Simulation summary

r²SCAN predicts that the Ba-Al-Au compound Ba$_{2}$AlAu [P3m1] has a volume of 41.5 Å³ per atom. r²SCAN predicts that Na$_{2}$LiInBr$_{2}$Cl$_{4}$ [P1] has a volume of 26.5 Å³ per atom. r²SCAN gives Sc2PdGa3 [P3m1] a volume of 18.0 Å³ per atom. PET-OMat-S (machine-learned potential) gives LaOsSi$_{3}$ (lanthanum osmium silicide) [I4mm] ((001) biaxial strain, ε = -1%) a volume of 18.2 Å³ per atom. In the lab, ScCu2In (Fm-3m) shows a volume of 16.09 Å³/atom (diffraction). PET-MAD-S 1.6 (machine-learned potential) predicts that Heusler ScCu$_{2}$In has a volume of 16.0 Å³ per atom. r²SCAN gives the W-Co-Al compound WCo$_{4}$Al$_{3}$ [I4/mmm] a volume of 12.0 Å³ per atom. r2SCAN-L gives the La-Cu-Ga compound LaCu$_{2}$Ga [R$\bar{3}$m] a volume of 19.5 Å³ per atom. PBEsol gives the Co-Au-Sn compound CoAuSn [I4/mmm] a volume of 16.7 Å³ per atom. PBEsol predicts that TiAl$_{2}$Si (titanium aluminum silicide) [I$\bar{4}$m2] has a volume of 14.5 Å³ per atom. r²SCAN predicts that AlIn3SnO8 [Cm] has a volume of 13.6 Å³ per atom. r²SCAN gives SrLuPt2Ga2 [P-3m1] a volume of 21.4 Å³ per atom. r2SCAN+SOC gives Ta$_{2}$CSi [Pmn2$_{1}$] a volume of 14.1 Å³ per atom. In the lab, unstrained AgSnF6 (P-1) shows a volume of 14.73 Å³/atom (diffraction). PBEsol gives AgSnF6 [P-1] (+1.5% biaxial strain in the (001) plane) (remark: doubtful: two programs disagree under PBEsol) a volume of 15.7 Å³ per atom. PBEsol predicts that SnHg₂TeSSe [P2₁, monoclinic] has a volume of 30.1 Å³ per atom. rVV10 gives GaSnSe$_{3}$ (gallium tin selenide) [P$\bar{3}$1m] a volume of 27.1 Å³ per atom. r²SCAN gives double perovskite strontium aluminum tantalate [Fm$\bar{3}$m] a volume of 11.8 Å³ per atom. optB88-vdW predicts that InAuAs$_{2}$ (indium gold arsenide) [P2/m] has a volume of 23.7 Å³ per atom. PBEsol gives Ba2AgCu [R3m] (-3% biaxial strain in the (11-20) plane) a volume of 35.1 Å³ per atom. When CaMg2Sb2 (P-3m1) is measured, the volume is 28.51 Å³/atom (diffraction). LDA predicts that CaMg$_{2}$Sb$_{2}$ (calcium magnesium antimonide) [C2/m] has a volume of 26.7 Å³ per atom. B3PW91 predicts that MgCd$_{2}$BeSSe$_{3}$ [Pm] has a volume of 24.4 Å³ per atom. HSE06 gives Li3Ti3Ir3SnSi2 [Imm2] (+0.75% biaxial strain in the (100) plane) a volume of 13.9 Å³ per atom. SevenNet-l3i5 (machine-learned potential) gives Sc$_{4}$InSnC$_{2}$ (scandium indium tin carbide) [P$\bar{6}$m2] a volume of 18.6 Å³ per atom. r2SCAN+SOC predicts that the Ta-Mo compound TaMo$_{5}$ [Cmmm] ((001) biaxial strain, ε = +1%) has a volume of 16.2 Å³ per atom. HISS gives NbHfCN [I$\bar{4}$m2] a volume of 11.3 Å³ per atom.